DFT results

compound & space group & theory & volume [A^3/atom] & lab value \\
\hline
Ga$_{8}$BiAs$_{7}$ & #216 & r2SCAN & 23.8 & - \\
BaPtZn & Pnma & r2SCAN & 25.5 & - \\
Cd(C$_{4}$H$_{3}$O$_{2}$N$_{2}$)Cl·H$_{2}$O & #14 & r2SCAN+rVV10 & 10.7 & volume 11.52 Å³/atom (293 K, diffraction) \\
Lu$_{6}$In$_{5}$RhO$_{18}$ & #8 & r2SCANh & 13.3 & - \\
PtSe$_{4}$ & #14 & rev-vdW-DF2 & 22.4 & - \\
Hg$_{4}$Cd$_{6}$SnSe$_{12}$ & #111 & r2SCAN+rVV10 & 28.7 & - \\
NaInSi2O6 & C2/c & HSE06 & 11.7 & volume 11.59 Å³/atom (diffraction) \\
CrTi15N16 & Im-3m & r2SCAN & 9.4 & - \\
Cs$_{2}$SnAs$_{2}$Se$_{6}$ & #147 & vdW-DF3-opt2 & 32.2 & - \\
BaCu$_{4}$O$_{4}$ & #125 & r2SCAN & 14.8 & - \\
Y$_{5}$Sb$_{4}$S & #12 & r2SCAN & 28.1 & - \\
Nb6Cr7 & R-3m & PBEsol & 14.3 & - \\
Sr$_{4}$ZrO$_{6}$ & #167 & r2SCAN & 15.8 & - \\
NaCuMgTe$_{2}$ & #10 & r2SCAN+rVV10 & 25.8 & - \\
NiPdSi & #189 & PBEsol & 12.3 & - \\
Mg$_{3}$ZrCu$_{8}$ & #156 & r2SCAN & 14.2 & - \\